DFT results

Substitutional Cd on the In site (site 3 of 6) in monoclinic As2 In3 Sb1 in Pm (on 1 of 12 sublattice sites) was studied in WC, where its calculated occupied-unoccupied gap equals 0.000 eV. Within LAK, the (010) surface of Cd3SeTe2 in Imm2 (6.7 Å film) (remark: doubtful: it includes the strain energy of another functional's geometry) is found to have a surface formation energy of 0.31 J/m². A neutral Ge vacancy in rhombohedral Ge in R-3m (32-atom simulation cell, +1.6% equibiaxial strain parallel to (111)) was studied in DFT (PBE), where its average nearest-neighbor outward relaxation at the defect site equals -0.153 angstrom and its largest host-atom relaxation distance equals 0.249 angstrom. Within DFT (PBEsol), a neutral Si vacancy (next to 3 Ge and 1 Si) in Si5Ge3 in P-43m (32-atom cell) is found to have an average nearest-neighbor outward relaxation at the defect site of -0.174 angstrom and a largest host-atom relaxation distance of 0.227 angstrom. Within PET-OMat-S (machine-learned potential), the (110) surface of tetragonal Ge1 Se1 Sn1 Te1 in P4mm (film 8.9 angstroms in thickness) is found to have a surface formation energy of 0.17 J/m². Within MACE-MPA-0+D3(BJ) (machine-learned potential), Ge2HfSiN4O2 in P1 is found to have a GH of 41.73 GPa, a VRH Young's modulus of 103.0 GPa, a highest zone-center phonon frequency of the computed cell of 861.1 1/cm, a Poisson's ratio (Voigt–Reuss–Hill average) of 0.234, an aggregate compressional wave velocity VP of 4.864 km s⁻¹ and a speed of sound (shear waves, polycrystal) of 2.865 km s⁻¹. orthorhombic Mo1 O8 Si2 W1 in Immm was studied in DFT (PBEsol), where its calculated VBM–CBM gap equals 0.00 eV. Within DFT (r2SCAN), a neutral Cu monovacancy in tetragonal Ca1 Cu1 F4 in I4/mcm (24-atom simulation cell) (remark: doubtful: the moment doesn't fit the electron count, so bands are partly filled on this k-mesh) is found to have a total magnetic moment per cell of 1.975 Bohr magnetons and a maximum site-projected spin moment of 0.923 Bohr magnetons. The (11-20) surface of MgScAlO4 in R3m (8.2 Å film) was studied in revPBE (remark: doubtful: it includes the strain energy of another functional's geometry), where its surface formation energy equals 1.16 J/m². Within PET-OMat-S (machine-learned potential), substitutional As on the Te site (next to 3 Sb) in rhombohedral Ge1 Sb2 Te4 in R3m (on 1 of 16 sublattice sites) (remark: doubtful: it includes the strain energy of another functional's geometry) is found to have a ΔE_sub of 0.26 eV. The (110) surface of CsCl-type PdIn (film 13.8 angstroms in thickness) was studied in optB86b-vdW, where its mean density of states in a window of roughly ±0.2 eV centred on EF equals 0.424 states/eV per atom. nickeline (NiAs) was studied in DFT (PBEsol) (remark: doubtful), where its ⟨vF⟩ equals 5.188 10⁵ m/s. Be5Zr in P6/mmm was studied in PET-OMAD-S (machine-learned potential), where its volume per atom equals 10.2 Å³/atom. tetragonal Ba1 O6 Pb1 Sr1 Zr1 in P42/mmc was studied in DFT (PBEsol), where its electron band mass equals 0.30 m_e. Substitutional B on the C site in rock-salt HfC (on 1 of 16 sublattice sites) was studied in DFT-LDA, where its cell parameter a equals 4.586 angstrom, its avg. dopant–NN distance (6 neighbors) equals 2.328 angstrom and its relative change in volume per atom equals 0.593 %. Within MACE-MPA-0 (machine-learned potential), the (11-20) surface of Nb2MoCN2 in P-6m2 (4.4 Å film) is found to have a surface formation energy of 2.23 J/m². Within optB86b-vdW, a nanosheet of monoclinic Re1 S4 Ta1 in Pm (1-layer) is found to have a CBM depth below vacuum of 4.52 eV. Within DFT (PBE), the (001) surface of rock-salt RbF in Fm-3m (film 14.4 angstroms in thickness) is found to have a CBM depth below vacuum of 0.81 eV. The (010) surface of monoclinic ordered Zr0.5Ti0.5O2 in P21/m (film 3.8 angstroms in thickness) was studied in DFT (r2SCAN), where its calculated VBM–CBM gap equals 4.51 eV. In experiments on bulk Zr0.5Ti0.5O2 (alloy, Pbcn), the band gap is 3.65 eV (diffuse reflectance at room temperature). The (110) surface of orthorhombic B4 Os1 Ru1 in Pmm2 (film 12.2 angstroms in thickness) was studied in DFT (PBEsol), where its mean nearest-neighbour distance equals 1.909 angstrom, its separation of the film's two opposite outermost atomic planes equals 10.51 angstrom and its shortest nearest-neighbor distance equals 1.750 angstrom. The (11-20) surface of trigonal Ba2 Ca1 F6 in P-3m1 (film 8.5 angstroms in thickness) was studied in HSE06@PBE, where its calculated Eg (direct) equals 7.543 eV. Within PET-OMAD-S (machine-learned potential), a neutral Cd vacancy in Ti4CdAlC2 in P-6m2 (32-atom cell, from the pure elements) is found to have an E_f of 1.65 eV. monoclinic Au3 Cd1 P6 in C2 was studied in PBE+D3 (remark: doubtful: it includes the strain energy of another functional's geometry), where its formation energy referenced to the C2/m phases of Au2P3 and Cd2P3 equals -24.08 meV atom⁻¹. Within DFT (PBE), the (001) surface of cubic Mn1 Se1 in Fm-3m (film 7.9 angstroms in thickness) (remark: not the ground state) is found to have a net magnetization of 2.36 Bohr magnetons per atom.